Computed values

tetragonal SnSiSe (P4/nmm, no. 129) / PET-OMAD-S (machine-learned potential) / V/N 21.7 Å^3/atom
monoclinic Ge2SnC2 (C2/m, no. 12) / PBEsol / V/N 14.6 Å^3/atom
InScBi (P4/nmm) / vdW-DF2 / V/N 30.5 Å^3/atom
hexagonal Ni3GeTe2 (P63/mmc, no. 194) / rev-vdW-DF2 / V/N 18.2 Å^3/atom
tetragonal Co5TiGe4 (P4/mmm, no. 123) / PBEsol / V/N 12.1 Å^3/atom
trigonal AlNi4Hf2Mg (P-3m1, no. 164), -0.5% equibiaxial strain in (10-10) / MACE-MPA-0 (machine-learned potential) / V/N 14.8 Å^3/atom
rhombohedral Ga3Rh4Zr (R-3m, no. 166), +2% equibiaxial strain in (0001) / PET-MAD-S 1.6 (machine-learned potential) / V/N 15.0 Å^3/atom
tetragonal AgNi5P (P4/mmm, no. 123) / PBEsol / V/N 11.8 Å^3/atom
tetragonal PbAg8 (I4/mmm, no. 139) / PET-OMAD-S (machine-learned potential) / V/N 17.8 Å^3/atom
scheelite-type yttrium orthovanadate / rSCAN / V/N 11.8 Å^3/atom [experimental value: YVO4 (I41/amd): volume 13.28 Å³/atom (diffraction)]
Ta2Cr (I4/mmm) / HSE06 / V/N 15.8 Å^3/atom
Ba3Mg6Pt3Ag2Au (Fmm2), +3% biaxial strain in the (010) plane / PET-OMAD-S (machine-learned potential) / V/N 24.4 Å^3/atom